Calculated properties

formula; space group; case; theory; remark; result; measured
La2PtAs (110) surface; Cmcm, #63; 8.1-Å-thick slab; WC; -; E_vac − E_F 1.76 eV; -
tetragonal BaTiO3; P4mm, #99; neutral V_O (next to 1 Ti), 30-atom simulation cell; LDA; doubtful: the moment doesn't fit the electron count, so bands are partly filled on this k-mesh; "net magnetic moment of the simulation cell (spin only) 1.066 μB; highest spin magnetic moment among all atomic sites 0.153 μB"; -
Ti4SbN2S; P-6m2; (11-20) surface, 4.8 Å film; HSE06; -; near-Fermi-level density of states (DOS, window half-width ≈ 0.2 eV) 0.313 states/eV per atom; -
Ti5MoMn6 (001) surface; Immm, #71; 12.5-Å-thick slab; PBEsol; -; E_vac − E_F 4.64 eV; -
MnPd2O6; P-31m, #162; two-dimensional (2D) nanosheet, 2-layer-thick film; HSE06; -; ionization potential 9.03 eV; -
TiCo; Pm-3m, #221; Al_Co, 1-in-16 replacement; r2SCAN; -; "near-Fermi-level density of states (DOS, window half-width ≈ 0.4 eV) 0.664 states/eV per atom; spin polarization near the Fermi level 60.88 %; net magnetic moment of the simulation cell (spin only) 13.82 μB; highest spin magnetic moment among all atomic sites 1.342 μB"; -
cubic CdSe (110) surface; F-43m, #216; 10.8-Å-thick slab; LDA; doubtful: it includes the strain energy of another functional's geometry; surface formation energy 0.42 J/m^2; -
BaIn2O4; P21/m, #11; Tl_In (site 1 of 2), 1-in-8 replacement; HSE06; -; "calculated largest E_g near the Fermi energy 3.250 eV; calculated E_LUMO − E_HOMO 3.250 eV"; undoped BaIn2O4 (monoclinic, P21/c): band gap = 2.8 eV (powder, diffuse reflectance)